DFT results

MS2 run on Mg₂Sb₂O₇ (space group C2/m, monoclinic) finished: mean atomic volume = 13.7 Å³ per atom
r²SCAN run on SnSi2 (space group Imma) finished: lattice constant a = 4.056 Å, lattice parameter b = 12.35 Å, lattice parameter c = 5.822 Å, mass density = 3.985 g/cc, average nearest-neighbor distance = 2.437 Å, shortest Sn–neighbor distance in the first coordination shell = 2.597 Å
PBEsol run on AlIn₄PAs₄ (space group Imm2, orthorhombic), under an applied pressure of 4.5 GPa finished: wavenumber of the lowest-lying optical phonon at the Brillouin zone centre (negative if imaginary) = 36.29 cm⁻¹
r²SCAN run on In2Al3P3Sb2 (space group R3m) finished: mean atomic volume = 25.9 Å³ per atom
SevenNet-l3i5 (machine-learned potential) run on InCu₂N (space group R-3m, rhombohedral) finished: c44 = 17.75 GPa, polycrystalline Poisson's ratio ν (Hill average) = 0.432, longitudinal wave velocity of the polycrystalline aggregate = 3.886 km/s, speed of sound (shear waves, polycrystal) = 1.348 km/s, elastic Debye temperature θD = 190.8 K
r²SCAN run on CsCl-type LaAg (space group Pm-3m) (remark: without LO-TO splitting) finished: highest optical phonon frequency at Γ = 95 cm⁻¹
PBEsol run on CrBa₂O₄ (space group I4/mmm, tetragonal) (remark: without LO-TO splitting) finished: highest optical phonon frequency at Γ = 481 cm⁻¹
r²SCAN run on LiZnP (space group P63mc) finished: reciprocal of the direction-averaged inverse hole effective mass = 0.265 m0
vdW-DF3-opt1 run on Y₆P₃Te₂S (space group C2/m, monoclinic) finished: mean atomic volume = 24.0 Å³ per atom
r²SCAN run on Sn4GeSe5 (space group R-3m) finished: mean atomic volume = 26.2 Å³ per atom
PBEsol run on MgSc2In (space group Cmcm) finished: electrical resistivity at 300 K = 25.8 μΩ·cm
PET-OMat-S (machine-learned potential) run on AgMo₃ (space group P2/m, monoclinic) finished: mean atomic volume = 16.2 Å³ per atom
PET-OMat-S (machine-learned potential) run on CdNaCsS₂ (space group I-4m2, tetragonal) finished: formation energy = -0.97 eV per atom
PET-MAD-S 1.6 (machine-learned potential) run on Cu₂Sr (space group I4₁/amd, tetragonal) finished: mean atomic volume = 21.7 Å³ per atom
SevenNet-l3i5 (machine-learned potential) run on Ga₃InN₃As (space group Cm, monoclinic) finished: mean atomic volume = 15.5 Å³ per atom
r2SCAN+D3(BJ) run on LiCuO (space group I4/mmm) finished: mean atomic volume = 11.0 Å³ per atom; vs expt.: volume = 11.50 Å³/atom (diffraction)
PBEsol run on Ti6InBi (space group P-6m2) finished: mean atomic volume = 17.8 Å³ per atom
HSE06 run on Cd2Zn6S5Se3 (space group P3m1) finished: calculated Eg = 1.85 eV
PBEsol+DMFT run on AuAg₂Nb (space group I4/mmm, tetragonal) finished: max. long-lived d moment (PM state) = 0.314 μ_B, largest instantaneous d-electron local moment = 1.888 μ_B, QP mass enhancement = 1.216
rVV10 run on PbInTe (space group R-3m, rhombohedral) finished: formation energy = -0.04 eV per atom
PBEsol run on Ni₂AlCo₂ (space group C2/m, monoclinic) finished: mean atomic volume = 10.8 Å³ per atom
r²SCAN run on CuRh₅ (space group P4/mmm, tetragonal), under an applied pressure of 8 GPa finished: mean atomic volume = 13.0 Å³ per atom
MGGAC run on RbKI₂BrCl (space group P1, triclinic) (remark: doubtful) finished: reciprocal of the direction-averaged inverse hole effective mass = 2.361 m0
rVV10 run on VClBr3 (space group Pmn21) finished: mean atomic volume = 31.4 Å³ per atom